According to HSE06 hybrid DFT, MgMoF6 (P-31c) (+0.8% biaxial strain in the (0001) plane) has a lattice constant a of 5.109 Å, a lattice constant c of 9.491 Å, a density of 3.626 g/cm³, a mean distance to the nearest neighbour of 1.960 Å, a shortest distance from F to its first shell of neighbours of 1.954 Å and a longest distance from F to its first shell of neighbours of 2.004 Å.
At the DFT-LDA level, C8H18N2Te4 (C2/m) (+0.75% biaxial strain in the (100) plane) shows a computed band gap of 0.76 eV.
According to MACE-MPA-0 (machine-learned potential), MgSc3N (Cmmm) has a formation energy of -0.80 eV per atom.
According to PET-OMat-S (machine-learned potential), PbMg2S3 (P3m1, #156) has a volume of 26.8 Å³ per atom.
According to DFT-LDA, Sn3Ge7Si2 (Cm, #8) has a density of states within about 0.4 eV of the Fermi level of 0.135 states/eV per atom.
According to SevenNet-0 (machine-learned potential), AlCo5Ni4 (P3m1, #156) has a formation energy of -0.01 eV per atom.
At the WC level, Mn2CuGa (P4/mmm, #123) shows a magnetic moment of 1.35 μB per atom.
According to r2SCAN meta-GGA, BiAsTe3 (P2_1/m, #11) has a computed smallest direct gap of 1.000 eV.
When unstrained WC (P-6m2) is measured, the volume is 10.38 Å³/atom (300 K, diffraction). At the HSE12s level, hexagonal WC (P-6m2, #187) (uniaxial strain ε = +3% along [11-20]) shows a volume of 10.4 Å³ per atom.
According to DFT-LDA, ordered Mg1.5Zn0.5Pd (Cmmm, #65) (remark: doubtful: it includes the strain energy of another functional's geometry) has a formation energy of -0.52 eV per atom.
At the HISS level, Pt9AuSn2 (P4/mmm, #123) shows a density of states within about 0.4 eV of the Fermi level of 0.569 states/eV per atom.
According to rVV10, C20H8N2S4 (P2_1, #4) (pressure: 4.5 GPa) has a lowest optical phonon at the zone centre (negative if imaginary) of 21.11 cm⁻¹.